Relaxed structures from a DFT study of Si on Se's site in PbSe (Fm-3m)

They can include metastable forms and reference structures, such as a clean host or a free molecule. Learned potentials proposed many of the starting structures, and made any amorphous part.

A periodic cell (Pb27Se26Si, charge -2), relaxed in r2SCAN+rVV10 with forces of up to 0.15 eV/Å left:
54
Lattice="9.2109 0 -9.2109 0 9.2109 -9.2109 9.2109 9.2109 0" pbc="T T T"
Pb 9.266 9.237 -18.366
Pb 12.309 12.288 -18.19
Si 12.277 12.284 -15.357
Se 15.349 15.365 -15.388
Se 9.167 9.195 -15.349
Pb 12.3 9.431 -15.335
Pb 9.448 12.287 -15.324
Pb 15.139 12.28 -15.347
Pb 12.294 15.138 -15.341
Pb 12.288 12.281 -12.494
Se 9.167 6.154 -12.275
Se 6.114 9.192 -12.311
Pb 9.247 9.235 -12.262
Se 12.247 9.191 -12.282
Pb 15.352 9.219 -12.285
Se 9.163 12.28 -12.265
Se 15.347 12.274 -12.288
Pb 9.244 15.333 -12.267
Pb 15.348 15.334 -12.296
Se 12.249 15.367 -12.285
Se 6.151 6.15 -9.259
Se 12.29 6.164 -9.251
Se 3.075 9.193 -9.254
Se 15.361 9.194 -9.254
Se 6.159 12.283 -9.256
Pb 6.151 3.071 -9.189
Se 9.189 3.076 -9.233
Pb 3.1 6.12 -9.176
Pb 9.264 6.136 -9.163
Pb 6.165 9.235 -9.179
Se 9.207 9.203 -9.218
Pb 12.319 9.247 -9.165
Pb 9.274 12.292 -9.151
Se 12.277 12.285 -9.227
Pb 6.161 15.337 -9.185
Se 9.202 15.372 -9.219
Se 6.112 3.065 -6.164
Se 3.056 6.128 -6.16
Se 6.141 9.194 -6.176
Se 12.263 9.219 -6.161
Pb 6.134 0.023 -6.131
Pb 0.043 6.12 -6.115
Pb 6.13 6.114 -6.135
Se 9.172 6.163 -6.138
Pb 9.263 9.248 -6.108
Se 9.196 12.286 -6.148
Pb 12.277 12.279 -6.144
Pb 3.086 0.025 -3.081
Pb 0.032 3.074 -3.062
Se 3.051 3.067 -3.101
Pb 6.116 3.067 -3.096
Pb 3.081 6.112 -3.088
Se 6.114 6.143 -3.097
Se 9.17 9.197 -3.062

A periodic cell (Pb27Se26Si), relaxed in r2SCAN+rVV10 with forces of up to 0.16 eV/Å left:
54
Lattice="9.2109 0 -9.2109 0 9.2109 -9.2109 9.2109 9.2109 0" pbc="T T T"
Pb 9.242 9.237 -18.41
Pb 12.343 12.396 -18.208
Pb 12.392 9.441 -15.355
Si 12.83 12.907 -15.373
Se 14.711 14.639 -15.378
Pb 9.281 6.212 -15.338
Se 9.21 9.214 -15.341
Pb 15.358 18.338 -15.345
Pb 12.391 12.439 -12.539
Se 9.201 6.157 -12.271
Se 6.16 9.148 -12.302
Pb 9.265 9.239 -12.271
Se 12.308 9.289 -12.304
Se 15.424 12.207 -12.264
Se 9.255 12.305 -12.28
Pb 15.312 15.265 -12.3
Se 12.264 15.47 -12.264
Pb 12.271 6.213 -12.241
Pb 6.154 12.219 -12.243
Pb 9.198 15.357 -12.202
Se 6.122 6.067 -9.282
Pb 6.142 9.134 -9.256
Pb 15.344 12.2 -9.275
Pb 9.283 12.283 -9.258
Se 9.222 3.073 -9.184
Pb 9.186 6.137 -9.238
Se 12.256 6.232 -9.249
Se 15.345 9.12 -9.215
Se 9.196 9.197 -9.19
Se 3.068 9.251 -9.201
Pb 12.296 9.335 -9.239
Se 6.197 12.19 -9.245
Se 12.311 12.342 -9.193
Pb 6.064 15.217 -9.158
Se 9.173 15.347 -9.189
Pb 12.259 15.395 -9.246
Se 6.328 2.787 -6.151
Se 6.082 8.862 -6.158
Pb 9.223 3.081 -6.149
Pb 3.066 3.189 -6.129
Pb 6.045 5.976 -6.125
Se 8.939 6.099 -6.125
Pb 11.889 6.332 -6.145
Se 2.899 6.451 -6.142
Pb 9.277 9.258 -6.135
Se 12.299 9.492 -6.147
Pb 6.266 11.832 -6.135
Se 9.363 12.297 -6.134
Pb 0.089 3.086 -3.057
Se 3.127 3.156 -3.074
Se 6.133 6.077 -3.068
Se 9.22 9.228 -3.072
Pb 3.091 0.128 -3.041
Pb 6.147 9.127 -3.013

A periodic cell (Pb27Se26Si, charge +2), relaxed in r2SCAN+rVV10 with forces of up to 0.13 eV/Å left:
54
Lattice="9.2109 0 -9.2109 0 9.2109 -9.2109 9.2109 9.2109 0" pbc="T T T"
Si 13.015 13.184 -15.497
Se 9.192 9.218 -15.379
Pb 12.342 9.342 -15.351
Se 14.795 14.718 -15.371
Pb 15.347 18.344 -15.317
Pb 9.214 3.069 -12.269
Se 9.173 6.133 -12.32
Se 6.133 9.133 -12.277
Pb 9.231 9.201 -12.278
Se 12.294 9.322 -12.308
Se 9.256 12.291 -12.31
Pb 12.301 12.342 -12.3
Se 12.239 15.456 -12.278
Pb 12.263 6.258 -12.196
Pb 3.081 9.254 -12.247
Pb 6.224 12.191 -12.188
Se 15.382 12.181 -12.238
Pb 15.337 15.273 -12.196
Pb 9.214 15.367 -12.215
Se 12.323 12.378 -9.403
Pb 9.212 12.262 -9.258
Se 9.255 3.06 -9.248
Se 6.094 6.031 -9.24
Pb 9.219 6.134 -9.224
Pb 3.053 6.221 -9.231
Se 12.25 6.208 -9.213
Pb 6.177 9.126 -9.222
Se 15.329 9.112 -9.194
Pb 0.016 9.204 -9.211
Se 9.192 9.188 -9.225
Se 3.057 9.289 -9.241
Pb 12.296 9.252 -9.225
Se 6.162 12.173 -9.215
Pb 15.398 12.178 -9.224
Pb 6.147 15.259 -9.229
Se 9.179 15.327 -9.242
Pb 9.138 3.038 -6.158
Se 8.99 6.104 -6.173
Se 12.296 9.573 -6.175
Se 9.385 12.311 -6.195
Se 6.274 2.817 -6.13
Pb 3.049 3.172 -6.101
Pb 6.093 6.016 -6.096
Pb 0.074 6.197 -6.126
Se 2.926 6.445 -6.139
Pb 11.88 6.487 -6.072
Se 6.093 8.898 -6.133
Pb 9.247 9.234 -6.146
Pb 6.344 11.839 -6.041
Se 9.214 9.224 -3.114
Se 3.113 3.186 -3.006
Se 6.082 6.03 -3.012
Pb 6.177 9.122 -2.987
Pb 3.115 3.088 -0.039

A periodic cell (Pb27Se26Si, charge +2, atomic moments summing to 1 μB), relaxed in r2SCAN+rVV10:
54
Lattice="9.2109 0 -9.2109 0 9.2109 -9.2109 9.2109 9.2109 0" pbc="T T T"
Pb 9.23 9.223 -18.404
Pb 12.366 12.391 -18.316
Se 9.139 9.171 -15.392
Si 13.25 13.244 -15.448
Se 14.972 14.914 -15.405
Pb 9.124 12.2 -15.339
Pb 15.347 18.337 -15.314
Pb 12.375 12.371 -12.354
Se 9.171 6.13 -12.331
Se 6.11 9.158 -12.323
Se 12.267 9.262 -12.349
Se 15.38 12.204 -12.281
Se 9.218 12.281 -12.338
Se 12.226 15.437 -12.326
Pb 9.282 3.077 -12.192
Pb 6.151 6.1 -12.214
Pb 12.286 6.218 -12.186
Pb 9.251 9.207 -12.242
Pb 3.099 9.268 -12.175
Pb 6.211 12.229 -12.165
Pb 9.209 15.364 -12.202
Se 12.257 12.343 -9.36
Pb 12.303 9.291 -9.254
Pb 9.266 12.28 -9.282
Se 9.171 3.067 -9.245
Se 6.062 6.085 -9.247
Pb 9.195 6.145 -9.232
Pb 3.061 6.199 -9.249
Se 12.201 6.218 -9.236
Pb 6.161 9.16 -9.215
Se 9.149 9.2 -9.242
Se 15.285 9.154 -9.216
Se 3.015 9.264 -9.221
Se 6.124 12.225 -9.227
Pb 15.383 12.224 -9.23
Pb 6.13 15.286 -9.219
Se 9.132 15.336 -9.233
Se 6.235 2.875 -6.168
Se 9.047 6.1 -6.181
Se 2.923 6.282 -6.176
Se 6.068 8.983 -6.169
Se 12.24 9.374 -6.191
Se 9.354 12.261 -6.201
Pb 6.127 6.046 -6.085
Pb 0.018 6.131 -6.115
Pb 11.917 6.476 -6.086
Pb 3.075 9.162 -6.112
Pb 9.229 9.185 -6.12
Pb 3.092 3.111 -6.03
Pb 6.454 11.869 -5.993
Se 6.09 6.072 -3.098
Se 9.187 9.214 -3.128
Se 3.084 3.136 -3.038
Pb 6.183 9.133 -2.961

A periodic cell (Pb27Se26Si, charge +4), relaxed in r2SCAN+rVV10 with forces of up to 0.15 eV/Å left:
54
Lattice="9.2109 0 -9.2109 0 9.2109 -9.2109 9.2109 9.2109 0" pbc="T T T"
Pb 9.205 9.187 -18.392
Si 13.74 13.649 -16.825
Se 15.169 15.19 -15.604
Se 9.165 9.169 -15.351
Pb 18.389 15.323 -15.315
Pb 15.332 18.375 -15.337
Se 9.195 6.103 -12.271
Se 6.099 9.225 -12.275
Pb 15.35 9.2 -12.254
Pb 6.134 12.271 -12.268
Se 9.181 12.264 -12.265
Pb 9.192 15.333 -12.258
Pb 12.249 6.107 -12.241
Pb 6.145 6.172 -12.234
Pb 3.062 9.134 -12.195
Pb 9.184 9.166 -12.234
Se 12.257 9.158 -12.242
Se 15.321 12.3 -12.228
Pb 18.36 12.251 -12.214
Se 12.27 15.319 -12.186
Pb 12.219 12.185 -12.134
Se 6.193 6.268 -9.268
Pb 6.136 3.11 -9.197
Se 9.153 3.081 -9.197
Pb 9.168 6.16 -9.206
Se 3.053 9.114 -9.174
Pb 12.296 9.149 -9.164
Pb 6.161 9.242 -9.202
Se 9.192 9.215 -9.192
Se 15.319 9.387 -9.197
Se 12.249 12.198 -9.23
Pb 9.195 12.258 -9.198
Se 9.308 15.34 -9.193
Pb 12.265 15.326 -9.189
Se 6.059 12.611 -9.145
Se 12.526 5.972 -9.044
Se 6.165 3 -6.116
Pb 9.065 2.985 -6.081
Pb 6.14 6.133 -6.115
Se 9.123 6.114 -6.135
Se 2.995 6.158 -6.069
Se 6.088 9.13 -6.136
Pb 9.149 9.143 -6.104
Se 12.243 9.135 -6.12
Se 9.202 12.246 -6.135
Pb 3.007 9.039 -6.05
Pb 12.196 12.171 -6.029
Pb 12.016 6.277 -5.864
Pb 6.304 12.028 -5.875
Se 6.109 6.137 -3.174
Se 9.181 9.194 -3.062
Se 3.057 3.033 -3.048
Pb 6.405 6.444 -0.255
Pb 2.793 2.793 -0.153

A periodic cell (Pb27Se26Si, charge -1, atomic moments summing to 0.5 μB), relaxed in r2SCAN+rVV10:
54
Lattice="9.2109 0 -9.2109 0 9.2109 -9.2109 9.2109 9.2109 0" pbc="T T T"
Pb 9.275 9.228 -18.36
Pb 15.392 15.368 -18.354
Pb 12.343 12.298 -18.235
Se 9.148 9.196 -15.389
Si 12.269 12.279 -15.364
Pb 15.235 12.277 -15.354
Se 15.328 15.357 -15.392
Pb 6.161 9.222 -15.311
Pb 12.329 9.363 -15.317
Pb 9.401 12.302 -15.286
Pb 12.327 15.214 -15.316
Pb 12.298 12.273 -12.4
Se 9.163 6.141 -12.316
Pb 3.119 9.22 -12.27
Se 6.106 9.201 -12.321
Se 12.242 9.206 -12.314
Pb 6.153 12.283 -12.279
Se 9.183 12.278 -12.327
Se 15.343 12.272 -12.292
Se 12.246 15.353 -12.309
Pb 6.182 6.133 -12.248
Pb 9.271 9.214 -12.248
Pb 15.393 9.224 -12.248
Pb 9.287 15.367 -12.241
Se 9.147 3.068 -9.269
Se 6.105 6.14 -9.262
Se 12.243 6.135 -9.269
Se 3.031 9.193 -9.275
Se 9.164 9.206 -9.255
Se 15.315 9.207 -9.259
Se 12.222 12.27 -9.251
Se 9.165 15.353 -9.252
Pb 6.167 3.077 -9.181
Pb 9.274 6.142 -9.152
Pb 6.178 9.212 -9.159
Se 6.09 12.278 -9.244
Pb 9.252 12.295 -9.169
Pb 3.118 6.141 -9.147
Pb 12.327 9.221 -9.145
Se 6.087 3.074 -6.154
Se 3.034 6.111 -6.181
Se 9.155 6.137 -6.177
Se 6.11 9.214 -6.18
Se 12.239 9.225 -6.186
Se 9.168 12.274 -6.194
Pb 3.086 3.078 -6.13
Pb 0.073 6.147 -6.091
Pb 6.163 6.139 -6.09
Pb 9.288 9.228 -6.098
Se 3.056 3.07 -3.125
Pb 3.126 6.136 -3.056
Se 6.104 6.136 -3.108
Se 9.164 9.204 -3.105
Pb 0.039 3.077 -3.038

A periodic cell (Pb27Se26Si, charge +1, atomic moments summing to 0.5 μB), relaxed in r2SCAN+rVV10:
54
Lattice="9.2109 0 -9.2109 0 9.2109 -9.2109 9.2109 9.2109 0" pbc="T T T"
Pb 12.366 12.369 -18.318
Se 9.178 9.216 -15.386
Si 12.901 13.009 -15.381
Se 14.727 14.654 -15.386
Pb 9.282 6.203 -15.335
Pb 6.178 9.132 -15.305
Pb 12.391 9.383 -15.326
Pb 12.35 12.393 -12.367
Se 9.169 6.142 -12.318
Se 6.123 9.151 -12.315
Pb 9.271 9.222 -12.254
Se 12.278 9.302 -12.328
Se 15.381 12.192 -12.262
Se 9.24 12.295 -12.316
Pb 15.336 15.277 -12.251
Se 12.227 15.45 -12.282
Pb 12.278 6.224 -12.211
Pb 3.112 9.292 -12.223
Pb 6.194 12.207 -12.201
Pb 9.216 15.364 -12.205
Se 6.088 6.051 -9.284
Pb 9.264 12.283 -9.253
Se 12.295 12.358 -9.3
Se 9.226 3.064 -9.24
Pb 9.212 6.142 -9.227
Pb 3.069 6.21 -9.227
Se 12.232 6.216 -9.25
Pb 6.188 9.125 -9.223
Se 15.312 9.125 -9.222
Pb 0.044 9.224 -9.181
Se 9.177 9.194 -9.24
Se 3.041 9.279 -9.24
Pb 12.322 9.298 -9.208
Se 6.159 12.183 -9.238
Pb 15.389 12.201 -9.241
Pb 6.109 15.24 -9.182
Se 9.155 15.332 -9.236
Se 6.295 2.8 -6.157
Se 8.963 6.104 -6.173
Se 2.908 6.44 -6.163
Se 6.071 8.88 -6.173
Se 12.284 9.528 -6.187
Se 9.38 12.309 -6.188
Pb 9.177 3.068 -6.145
Pb 3.071 3.181 -6.099
Pb 6.084 5.997 -6.093
Pb 11.903 6.403 -6.088
Pb 9.307 9.261 -6.124
Pb 6.326 11.843 -6.061
Pb 0.065 3.084 -3.05
Se 6.091 6.052 -3.056
Se 9.195 9.224 -3.124
Se 3.097 3.159 -3.031
Pb 6.187 9.126 -2.973

A periodic cell (Pb27Se26Si, charge +2), relaxed in r2SCAN+rVV10:
54
Lattice="9.2109 0 -9.2109 0 9.2109 -9.2109 9.2109 9.2109 0" pbc="T T T"
Si 13.12 13.284 -15.584
Se 9.152 9.21 -15.402
Se 14.875 14.821 -15.403
Pb 9.275 6.202 -15.32
Pb 6.165 9.15 -15.284
Pb 12.333 9.326 -15.314
Se 9.148 6.117 -12.338
Se 6.106 9.123 -12.3
Se 12.26 9.277 -12.335
Se 15.349 12.181 -12.258
Se 9.217 12.273 -12.332
Pb 12.317 12.306 -12.301
Se 12.215 15.412 -12.291
Pb 9.229 3.07 -12.241
Pb 6.15 6.072 -12.179
Pb 12.271 6.234 -12.184
Pb 3.118 9.235 -12.214
Pb 9.259 9.197 -12.243
Pb 6.229 12.19 -12.183
Pb 9.227 15.359 -12.207
Se 12.296 12.339 -9.429
Se 9.214 3.046 -9.275
Se 3.029 9.248 -9.262
Se 9.154 15.312 -9.26
Se 6.076 6.037 -9.239
Pb 9.236 6.129 -9.205
Pb 3.072 6.205 -9.196
Se 12.241 6.151 -9.202
Pb 6.196 9.13 -9.19
Se 15.303 9.116 -9.213
Pb 0.04 9.205 -9.174
Se 9.164 9.174 -9.248
Pb 12.327 9.238 -9.202
Se 6.126 12.194 -9.218
Pb 15.408 12.185 -9.203
Pb 9.229 12.262 -9.246
Pb 6.17 15.272 -9.238
Se 6.291 2.842 -6.156
Se 8.984 6.098 -6.189
Se 6.052 8.928 -6.16
Se 12.283 9.611 -6.207
Se 9.403 12.327 -6.225
Pb 9.14 3.023 -6.132
Pb 3.066 3.202 -6.057
Pb 6.088 6.024 -6.069
Se 2.903 6.473 -6.149
Pb 9.294 9.264 -6.119
Pb 11.874 6.521 -6.032
Pb 6.372 11.862 -6.009
Se 9.182 9.206 -3.144
Se 3.079 3.152 -3.012
Se 6.059 6.029 -3.044
Pb 6.199 9.133 -2.959
Pb 3.108 3.062 -0.057

A periodic cell (Pb64Se63Si, charge +2), relaxed in r2SCAN+rVV10:
128
Lattice="-12.2813 0 12.2813 0 12.2813 12.2813 -12.2813 12.2813 0" pbc="T T T"
Pb -6.094 3.059 3.075
Se -2.903 3.059 3.067
Se -6.23 6.051 3.096
Pb -3.167 6.131 3.08
Pb -9.222 6.166 3.083
Pb -6.125 9.126 3.093
Pb -12.313 9.259 3.075
Se -9.221 9.373 3.075
Pb -15.304 12.239 3.077
Se -12.269 12.303 3.07
Se -6.116 3.035 6.132
Se -3.124 6.124 6.142
Se -9.241 6.163 6.138
Se -12.28 9.225 6.145
Se -15.342 12.266 6.148
Pb -12.269 12.288 6.139
Se -9.199 12.324 6.132
Se -12.237 15.37 6.14
Pb -9.18 3.1 6.152
Pb -6.145 6.126 6.198
Pb -12.29 6.161 6.167
Pb -0.058 6.164 6.195
Pb -9.214 9.229 6.172
Se -6.143 9.167 6.161
Pb -3.066 9.204 6.168
Pb -18.397 12.247 6.172
Pb -6.122 12.237 6.184
Pb -15.335 15.328 6.155
Se -9.168 15.378 9.019
Pb -12.269 3.075 9.222
Se -12.302 6.148 9.211
Pb -18.406 9.195 9.218
Se -15.349 9.198 9.215
Pb -12.279 9.23 9.217
Se -9.207 9.24 9.218
Pb -6.131 9.2 9.241
Se -3.068 9.196 9.22
Pb -21.481 12.28 9.223
Se -18.408 12.258 9.219
Pb -15.323 12.258 9.219
Se -12.268 12.292 9.206
Pb -9.201 12.287 9.198
Se -6.129 12.257 9.219
Pb -3.044 12.259 9.218
Pb -18.357 15.314 9.233
Se -15.316 15.34 9.212
Pb -12.268 15.354 9.196
Pb -15.348 18.413 9.236
Se -12.301 18.431 9.214
Se -9.18 3.097 9.32
Se -6.172 6.11 9.284
Pb -9.234 6.189 9.252
Pb -21.437 15.344 12.236
Pb -12.274 0.009 12.285
Se -12.225 3.083 12.286
Se -15.399 6.121 12.27
Pb -12.319 6.149 12.263
Pb -6.171 6.102 12.263
Se -9.258 6.171 12.287
Pb -21.496 9.224 12.272
Se -18.429 9.159 12.287
Pb -15.343 9.194 12.276
Se -12.278 9.222 12.291
Pb -9.207 9.244 12.29
Se -6.147 9.175 12.302
Pb -18.394 12.218 12.267
Se -21.476 12.321 12.292
Se -15.34 12.265 12.294
Pb -12.264 12.29 12.258
Se -9.196 12.35 12.268
Pb -6.12 12.255 12.277
Se -3.063 12.267 12.279
Se -18.371 15.301 12.272
Pb -15.29 15.331 12.273
Se -6.106 15.316 12.291
Se -12.202 15.365 12.273
Pb -9.183 15.378 12.299
Se -15.388 18.397 12.287
Pb -12.299 18.44 12.279
Pb -6.15 18.394 12.296
Se -9.246 18.456 12.288
Pb -15.35 21.472 12.303
Se -12.277 21.504 12.28
Pb -12.293 3.141 15.343
Se -12.292 12.285 15.348
Se -9.062 15.499 15.334
Si -20.599 16.223 15.265
Se -18.944 17.921 15.349
Se -12.521 6.141 15.355
Pb -9.631 6.432 15.423
Se -15.347 9.197 15.358
Pb -12.319 9.282 15.355
Pb -6.175 9.258 15.369
Se -9.201 9.46 15.353
Se -18.427 12.078 15.357
Pb -21.445 12.249 15.359
Pb -15.287 12.223 15.36
Se -6.122 12.175 15.36
Pb -9.209 12.354 15.354
Pb -18.104 14.958 15.351
Se -15.077 15.341 15.354
Pb -12.195 15.363 15.357
Pb -15.3 18.364 15.358
Se -12.4 18.433 15.352
Se -15.361 21.468 15.359
Se -12.281 9.225 18.414
Pb -9.209 9.266 18.446
Se -15.341 12.267 18.418
Pb -12.266 12.294 18.445
Se -9.195 12.354 18.433
Se -18.366 15.305 18.427
Pb -15.298 15.336 18.434
Pb -21.494 15.394 18.403
Se -12.201 15.366 18.432
Se -15.394 18.396 18.411
Se -18.43 21.452 18.424
Pb -15.352 21.471 18.422
Pb -18.458 18.379 18.492
Se -21.56 18.468 18.456
Pb -12.282 9.234 21.498
Se -12.27 12.294 21.492
Pb -18.369 15.314 21.476
Se -15.316 15.339 21.488
Se -18.443 18.392 21.455
Pb -15.348 18.412 21.494
Pb -21.512 18.465 21.495
Se -21.487 21.515 21.494
Pb -15.325 15.328 24.545

A periodic cell (Pb64Se63Si, charge -1, atomic moments summing to 0.5 μB), relaxed in r2SCAN+rVV10:
128
Lattice="-12.2813 0 12.2813 0 12.2813 12.2813 -12.2813 12.2813 0" pbc="T T T"
Pb -9.229 9.22 0.008
Se -3.092 3.069 3.051
Se -6.151 6.139 3.053
Pb -3.07 6.122 3.053
Pb -12.273 9.22 3.053
Se -9.226 9.164 3.055
Pb -6.177 9.218 3.053
Se -12.308 12.278 3.056
Se -6.149 3.067 6.132
Pb -3.087 3.067 6.114
Se -9.228 6.139 6.13
Pb -6.162 6.144 6.118
Se -3.09 6.138 6.124
Se -12.302 9.205 6.124
Pb -9.227 9.217 6.104
Se -6.156 9.212 6.125
Se -15.371 12.278 6.123
Pb -12.292 12.262 6.122
Se -9.232 12.278 6.134
Se -12.293 15.349 6.12
Pb -12.277 3.067 9.233
Se -9.23 3.068 9.188
Pb -6.168 3.067 9.193
Se -12.304 6.138 9.192
Pb -9.228 6.121 9.211
Se -6.158 6.138 9.191
Pb -3.09 6.135 9.192
Se -15.372 9.208 9.191
Pb -12.291 9.203 9.197
Se -9.231 9.207 9.192
Pb -6.169 9.21 9.188
Se -3.091 9.208 9.191
Se -18.44 12.278 9.191
Pb -15.372 12.28 9.191
Se -12.303 12.278 9.191
Pb -9.228 12.292 9.187
Se -6.158 12.278 9.192
Se -15.371 15.349 9.192
Pb -12.285 15.348 9.206
Se -9.225 15.348 9.205
Se -12.302 18.419 9.191
Pb -9.227 18.405 9.191
Pb -12.29 0.019 12.274
Pb -15.331 3.067 12.286
Se -12.305 3.068 12.258
Se -15.371 6.139 12.259
Pb -12.287 6.117 12.276
Se -9.225 6.138 12.254
Pb -6.162 6.154 12.266
Se -18.439 9.205 12.26
Pb -15.367 9.204 12.271
Se -12.305 9.202 12.259
Pb -9.229 9.195 12.289
Se -6.158 9.211 12.26
Pb -3.085 9.212 12.272
Se -21.508 12.278 12.255
Pb -18.442 12.262 12.269
Se -15.372 12.278 12.26
Pb -12.294 12.269 12.269
Se -9.231 12.275 12.258
Pb -6.162 12.288 12.267
Se -3.092 12.277 12.259
Se -18.443 15.349 12.269
Pb -15.357 15.349 12.277
Se -12.309 15.349 12.255
Pb -9.211 15.348 12.262
Se -6.159 15.349 12.268
Se -15.372 18.419 12.26
Pb -12.295 18.428 12.268
Se -9.23 18.422 12.258
Pb -6.161 18.409 12.268
Se -12.305 21.495 12.259
Pb -21.443 15.344 12.436
Se -12.308 6.138 15.338
Se -15.37 9.208 15.332
Pb -12.273 9.195 15.335
Pb -6.176 9.202 15.335
Se -9.227 9.252 15.335
Se -18.429 12.279 15.33
Pb -15.375 12.293 15.335
Se -12.305 12.276 15.332
Pb -9.225 12.277 15.338
Se -6.15 12.277 15.334
Pb -3.071 12.296 15.334
Pb -21.506 12.442 15.337
Si -21.5 15.349 15.343
Se -15.359 15.349 15.338
Se -9.226 15.35 15.336
Pb -6.139 15.349 15.327
Pb -18.574 15.355 15.288
Pb -21.494 18.257 15.349
Se -18.428 18.42 15.332
Pb -15.371 18.406 15.335
Se -12.305 18.423 15.333
Pb -9.223 18.422 15.339
Se -15.37 21.49 15.332
Pb -24.407 15.345 15.403
Pb -12.299 15.348 15.352
Pb -21.554 15.355 18.269
Pb -12.295 6.154 18.401
Pb -15.374 9.21 18.393
Se -12.302 9.211 18.406
Pb -9.227 9.201 18.386
Pb -18.444 12.293 18.399
Se -15.371 12.278 18.405
Pb -12.296 12.288 18.401
Se -9.229 12.277 18.412
Pb -6.162 12.271 18.4
Se -18.434 15.349 18.41
Pb -15.387 15.349 18.395
Se -12.295 15.349 18.404
Pb -9.235 15.349 18.424
Se -21.512 18.42 18.416
Pb -18.441 18.403 18.402
Se -15.369 18.42 18.405
Pb -12.294 18.409 18.402
Se -18.437 21.485 18.406
Pb -15.374 21.487 18.393
Pb -12.291 9.211 21.478
Pb -15.37 12.286 21.474
Se -12.304 12.277 21.472
Pb -9.229 12.295 21.491
Pb -18.449 15.348 21.457
Se -15.369 15.349 21.475
Se -18.439 18.42 21.475
Pb -15.37 18.41 21.474
Se -21.512 21.49 21.474
Pb -18.451 21.486 21.469

A periodic cell (Pb64Se63Si, charge -2), relaxed in r2SCAN+rVV10:
128
Lattice="-12.2813 0 12.2813 0 12.2813 12.2813 -12.2813 12.2813 0" pbc="T T T"
Pb -3.062 3.07 0.019
Pb -9.216 9.219 0.019
Pb -3.071 0.026 3.06
Se -3.126 3.07 3.061
Se -6.145 6.143 3.057
Pb -3.069 6.114 3.061
Pb -12.262 9.219 3.065
Se -9.22 9.165 3.061
Pb -6.176 9.218 3.056
Se -12.304 12.268 3.065
Se -6.15 3.07 6.131
Pb -3.076 3.07 6.108
Se -9.225 6.143 6.136
Pb -6.162 6.13 6.119
Se -3.083 6.142 6.133
Pb -0.005 6.132 6.128
Se -12.297 9.212 6.136
Pb -9.225 9.218 6.105
Se -6.152 9.212 6.13
Se -15.364 12.278 6.133
Pb -12.287 12.289 6.128
Se -9.225 12.267 6.145
Se -12.305 15.351 6.147
Pb -9.222 0.026 9.211
Pb -12.262 3.07 9.22
Se -9.22 3.07 9.156
Pb -6.173 3.069 9.205
Se -12.294 6.142 9.207
Pb -9.221 6.114 9.212
Se -6.148 6.142 9.198
Pb -3.079 6.128 9.202
Se -15.362 9.21 9.2
Pb -12.28 9.21 9.206
Se -9.221 9.21 9.202
Pb -6.162 9.21 9.197
Se -3.081 9.21 9.2
Se -18.43 12.278 9.199
Pb -15.361 12.293 9.202
Se -12.294 12.278 9.204
Pb -9.221 12.306 9.194
Se -6.148 12.278 9.195
Se -15.36 15.351 9.202
Pb -12.263 15.351 9.202
Se -9.219 15.351 9.249
Pb -6.173 15.35 9.189
Se -12.294 18.424 9.204
Pb -9.221 18.396 9.195
Pb -12.277 0.008 12.285
Se -12.3 3.07 12.263
Se -15.355 6.142 12.268
Pb -12.276 6.132 12.286
Pb -6.152 6.131 12.276
Se -9.216 6.153 12.259
Se -18.426 9.212 12.266
Pb -15.357 9.21 12.283
Se -12.29 9.209 12.273
Pb -9.216 9.201 12.3
Se -6.145 9.209 12.265
Pb -3.075 9.21 12.282
Se -21.498 12.268 12.259
Pb -18.434 12.289 12.276
Se -15.359 12.278 12.269
Pb -12.279 12.29 12.285
Se -9.217 12.277 12.266
Pb -6.154 12.287 12.275
Se -3.075 12.279 12.268
Se -18.415 15.351 12.258
Pb -15.361 15.351 12.3
Se -12.289 15.351 12.274
Pb -9.213 15.351 12.273
Se -6.143 15.351 12.265
Se -15.358 18.424 12.269
Pb -12.277 18.412 12.285
Se -9.216 18.424 12.267
Pb -6.153 18.415 12.276
Se -12.29 21.493 12.273
Pb -21.496 15.352 12.485
Se -12.303 6.153 15.346
Se -15.361 9.21 15.341
Pb -12.263 9.202 15.346
Pb -6.177 9.203 15.337
Se -9.221 9.255 15.342
Se -18.418 12.267 15.338
Pb -15.369 12.306 15.342
Se -12.296 12.278 15.346
Pb -9.221 12.279 15.342
Se -6.146 12.277 15.338
Pb -21.499 12.489 15.345
Pb -24.359 15.351 15.348
Si -21.498 15.351 15.346
Pb -18.636 15.351 15.344
Se -15.314 15.35 15.344
Pb -12.289 15.351 15.35
Se -9.22 15.351 15.343
Pb -6.148 15.351 15.338
Pb -21.498 18.213 15.345
Se -18.418 18.434 15.338
Pb -15.367 18.395 15.342
Se -12.296 18.424 15.346
Pb -9.22 18.423 15.343
Se -15.361 21.492 15.341
Pb -21.5 15.35 18.207
Pb -15.365 9.21 18.4
Se -12.297 9.209 18.417
Pb -9.226 9.203 18.386
Pb -18.443 12.288 18.4
Se -15.367 12.278 18.415
Pb -12.287 12.287 18.409
Se -9.225 12.277 18.417
Pb -6.164 12.29 18.4
Se -18.419 15.351 18.424
Pb -15.373 15.35 18.389
Se -12.298 15.351 18.42
Pb -9.225 15.351 18.415
Se -21.505 18.434 18.426
Pb -18.444 18.413 18.401
Se -15.367 18.423 18.415
Pb -12.287 18.414 18.409
Se -18.433 21.49 18.41
Pb -15.365 21.491 18.4
Pb -12.28 9.21 21.487
Pb -15.361 12.291 21.483
Se -12.295 12.279 21.488
Se -15.36 15.351 21.483
Se -18.428 18.423 21.477
Pb -15.36 18.411 21.483
Se -21.503 21.492 21.483
Pb -18.443 21.491 21.479
